Computed values

SevenNet-0 (machine-learned potential) predicts that KSrCO3F (space group P-6m2) has a volume of 16.7 Å^3/atom. In the lab, it shows a volume of 16.07 Å³/atom (293 K, diffraction).

SevenNet-l3i5 (machine-learned potential) predicts that Mn2Ni2Au (space group P4/mbm) (remark: doubtful: it relaxed to a cell whose proportions differ from the given one's by over 8%) has a GH of 28.56 GPa, a VRH Young's modulus of 77.70 GPa, a C11 of 114.1 GPa, a C12 of 85.28 GPa, a C13 of 71.67 GPa and a C33 of 149.9 GPa.

r²SCAN+D3(BJ)-ATM gives CH8AsN3O4 (space group P21/c) a volume of 9.2 Å^3/atom. In experiments on it, the volume is 9.58 Å³/atom (295 K, diffraction).

G0W0+BSE gives Zn3P2O8 (space group P-1) a real part of the complex refractive index at 589 nm with excitonic effects of 1.760.

PBEsol predicts that LaCuF6 (space group R-3) has an E_f of -2.69 eV atom⁻¹.

r2SCAN predicts that RbCdCO3F (space group P-6m2) has an electron effective mass of 0.42 mₑ.

r²SCAN+D3(BJ) gives C14H8Se2 (space group P21/c) an electron effective mass of 2.16 mₑ.

r²SCAN+D3(BJ) gives VPt2Se3Te3 (space group P3m1) an a-axis lattice constant of 3.842 Å, a unit cell dimension c of 16.12 Å, a density of 8.550 g/cm³ and a mean nearest-neighbour (NN) spacing of 2.594 Å.

r²SCAN+rVV10 predicts that HfS2 (space group R-3m) has an a-axis lattice constant of 3.625 Å, a unit cell dimension c of 35.59 Å, a density of 5.968 g/cm³ and a mean nearest-neighbour (NN) spacing of 2.537 Å. In the lab, HfS2 (P-3m1) shows a density of 6.03 g/cm³.

r²SCAN+rVV10 gives SnTe2 (space group P63mc) an electronic density of states near the Fermi level (within about 0.2 eV) of 0.321 states/eV per atom.

PBE0 predicts that Ga6PAs5 (space group R3) has a strong-absorption edge at α = 10 × 10⁴ cm⁻¹ of 3.344 eV, an optical reflectance for 589 nm light of 28.82 %, an optical constant n at 589 nm of 3.318, an absorption index k at 589 nm of 0.006, an optical constant n at 193 nm of 2.644 and an absorption index k at 193 nm of 2.959.

PET-OMat-S (machine-learned potential) predicts that HfAlNbN3 (space group P3m1) has a GH of 130.6 GPa, a VRH Young's modulus of 333.6 GPa, a C11 of 399.0 GPa, a C12 of 173.2 GPa, a C13 of 166.6 GPa and a C33 of 432.6 GPa.